Computed values

SrZrNi2Ga2 (Imm2), at 0.5 GPa / SevenNet-0 (machine-learned potential) / V/N 18.7 Å³/atom
monoclinic ordered Sn0.5Si0.25Ge0.25O2 (Pm) / PBE / length of lattice vector a 4.553 Å / cell length b 3.039 Å / c-axis length 9.261 Å / mass per unit volume 6.040 g cm⁻³ / ⟨dNN⟩ 1.917 Å / interaxial angle β in the conventional cell 90.52 degrees
cubic CaVO3 (Pm-3m), at 12 GPa / PBE+U (remark: doubtful) / magnetic moment 0.20 μB per atom
Ga3As3H2, 2D form / PBEsol / out-of-plane distance between the outermost atoms 10.46 Å / length of lattice vector a 4.009 Å / avg. 1NN shell distance (As site) 2.152 Å
alpha-PbO / optB86b-vdW (remark: without LO-TO splitting) / highest Γ-point phonon frequency 398 cm-1
tetragonal ordered Mg0.5Hg0.25Zn0.25O (P4/mmm) / r2SCAN / length of lattice vector a 4.480 Å / c-axis length 4.466 Å / mass per unit volume 7.012 g cm⁻³ / ⟨dNN⟩ 2.233 Å / minimum first-shell distance around Mg 2.233 Å / maximum first-shell Mg–neighbour separation r_max 2.240 Å
rhombohedral ScLiF4 (R-3m), under +1.5% shear between [0001] and [1-100] / HSEsol / computed lowest direct bandgap 8.283 eV
trigonal SnTiTe (P3m1) / PBE / lowest optical-branch frequency at the BZ center (negative for an imaginary mode) 69.64 cm-1
tetragonal SnTiBa2O6 (P4/mmm), (001) in-plane biaxial strain of -3% / PBE (remark: doubtful) / strain energy Es 25.84 meV per atom
tetragonal AgCsF3 (I4/mcm) / r2SCAN / V/N 17.5 Å³/atom [observed: volume 17.94 Å³/atom (diffraction)]
tetragonal GaAgO2 (P4/mmm) / r2SCAN+D3(BJ) / V/N 12.6 Å³/atom [observed: GaAgO2 (Pna21): volume 13.59 Å³/atom (293 K, diffraction)]
ZnIn2S4 (Fd-3m), -1.6% uniaxial strain along [111] / LDA / length of lattice vector a 10.47 Å / mass per unit volume 4.900 g cm⁻³ / ⟨dNN⟩ 2.400 Å / minimum first-shell distance around S 2.317 Å / maximum first-shell S–neighbour separation r_max 2.583 Å / average transverse strain 0.448 % [observed: ZnIn2S4 (spinel, Fd-3m): density 4.74 g/cm³ (prepared at 40 kbar and 670 K, quenched); unstrained ZnIn2S4 (Fd-3m): a = 10.622 Å]
tetragonal TaSbO5 (I4mm), P = 20 GPa / PBE0 / computed bandgap 3.70 eV
trigonal CuAuCl2 (P3m1) / PBE / V/N 22.5 Å³/atom
MoTiPdSe6, 2D form, -2.4% in-plane biaxial strain / PBE (remark: doubtful) / density of electronic states g(E) within roughly 0.2 eV on either side of the Fermi level 0.172 states/eV per atom
hexagonal LiBr (P6_3/mmc), (10-10) in-plane biaxial strain of -2% / PBE / strain energy Es 3.104 meV per atom / average in-plane stress (σxx + σyy)/2 (tensile > 0) -1.185 GPa
rock-salt TiC, using the TiN cell parameters / PBE / bulk modulus B 317 GPa [observed: unstrained TiC (rock-salt, Fm-3m): bulk modulus 242 GPa]
orthorhombic CaGe2 (Cmmm) / PBE+D3 (remark: doubtful) / average electron speed at the Fermi level 7.407 10⁵ m/s
monoclinic TiGeN2O (Cc), under +2.25% shear between [001] and [100] / WC / computed lowest direct bandgap 2.703 eV
In2GaAlO6 (R3), at 2 GPa / PBEsol / length of lattice vector a 5.162 Å / c-axis length 13.99 Å / mass per unit volume 6.517 g cm⁻³ / ⟨dNN⟩ 1.957 Å / minimum first-shell distance around In 2.096 Å / maximum first-shell In–neighbour separation r_max 2.287 Å
demicheleite-(Cl) (BiSCl) (Pnma), +1% uniaxial strain along [010] / PBE+D3(BJ) / maximum first-shell S–neighbour separation r_max 2.721 Å / average transverse strain -0.388 %
PbGeAs2 (R3m) / revPBE+D3(BJ) / density of electronic states g(E) within roughly 0.2 eV on either side of the Fermi level 0.163 states/eV per atom / average electron speed at the Fermi level 3.618 10⁵ m/s / C11 44.65 GPa / C12 2.70 GPa / C13 2.42 GPa / C33 44.31 GPa
AlB2-type ZrB2, (0001) in-plane biaxial strain of -2.4% / PBE / density of electronic states g(E) within roughly 0.2 eV on either side of the Fermi level 0.097 states/eV per atom / strain energy Es 21.84 meV per atom / average in-plane stress (σxx + σyy)/2 (tensile > 0) -14.35 GPa
monoclinic ordered W0.5Mo0.5S0.75Te1.25 (Pm), under uniaxial strain of +0.75% in the [100] direction / r2SCAN+D3(BJ) / maximum first-shell W–neighbour separation r_max 2.731 Å / average transverse strain -0.150 %